Simulation summary

Formula; Space group; Case; measured; Functional; Atomic volume [Å3/atom]
TiTa2SnH2; Pmmm; -; -; r2SCAN meta-GGA; 13.0
K2TeI4; P4/mmm; -; -; r2SCAN+rVV10; 43.5
Sc2ReTc3; P63/mmc; -; -; r2SCAN meta-GGA; 16.9
Ac2CuSe; Cmcm; -; -; r2SCAN meta-GGA; 30.8
LaCu2N2; I-4m2; no spin; -; r2SCAN meta-GGA; 14.7
RbCuBr2; I4/mcm; -; -; r2SCAN+rVV10; 31.8
Li2MgGe3; P2/m; -; -; r2SCAN meta-GGA; 16.8
SnCl3; C2; -; -; r2SCAN+rVV10; 29.1
ZrZnGa; P4/nmm; -; -; r2SCAN meta-GGA; 17.3
LiPd2CuH; P4/mmm; -; -; r2SCAN meta-GGA; 11.4
SiPBr; Pmn21; -; -; r2SCAN+D4; 24.8
dolomite-type barium titanium borate; -; -; volume = 11.92 Å³/atom (diffraction); r2SCAN+rVV10; 11.8
LuYS3; Imm2; -; -; r2SCAN+rVV10; 24.9
Rb2K(TeO3)F; Cm; -; -; r2SCAN meta-GGA; 21.5
NiP4; Pc; -; -; r2SCAN meta-GGA; 16.2
NaBaP; P4/nmm; -; NaBaP (P-62m): volume = 28.37 Å³/atom (diffraction); r2SCAN+rVV10; 28.0